Within HSE06, BaCu4As2 (Cmmm, #65) (+1.2% isotropic strain within the (100) plane) is found to have a V/N of 19.3 Å³/atom. In the lab, unstrained BaCu4As2 (R-3m) shows a volume of 18.09 Å³/atom (diffraction).
Within r2SCAN, KNa2CdH5 (Immm, #71) (with the lattice vectors of KNa2MgH5) is found to have a mean NN distance of 2.160 Å and a mean bond length between the Cd site and its 6 nearest neighbours of 2.005 Å.
Within HSE06, Ca3SiO (Imma, #74) is found to have a lattice constant a of 6.645 Å, a b-axis length of 9.400 Å, a length of lattice vector c of 6.667 Å, a D_calc of 2.621 g cm⁻³, a mean NN distance of 2.508 Å and a mean bond length at the Si site for 12-fold coordination of 3.329 Å. When it is measured, a = 6.67, b = 9.43, c = 6.67 Å (powder X-ray diffraction, on the paper's own axes).
Within GFN1-xTB (tight binding), ordered Ge0.75Si0.25 (P3m1, #156) is found to have a calculated E_gap of 0.17 eV.
Within PET-OMAD-S (machine-learned potential), Ag8CuNi (Cmmm, #65) (ε_biax = +3% in the (001) plane, all other strains zero) is found to have a lowest optical-branch frequency at the BZ center (negative for an imaginary mode) of 57.53 cm-1.
Within PBEsol, Au2CuSbS4 (I-42m, #121) is found to have a V/N of 21.6 Å³/atom.
TlSnF3 (R-3, #148) was studied in r2SCAN+rVV10, where its c13 equals 19.77 GPa, its c33 equals 38.05 GPa, its c44 equals 3.29 GPa, its Poisson's ratio νH in the Hill approximation equals 0.454, its isotropic aggregate VP equals 2.106 km/s and its S-wave velocity of the polycrystalline material equals 0.611 km/s.
Within r2SCAN, TiSi3C4 (R3m, #160) (P = 16 GPa) is found to have a lattice constant a of 3.057 Å, a length of lattice vector c of 30.50 Å, a D_calc of 3.635 g cm⁻³, a mean NN distance of 1.862 Å, a minimum distance from Ti to its nearest neighbors of 1.943 Å and a longest Ti bond length in the first coordination shell of 2.028 Å.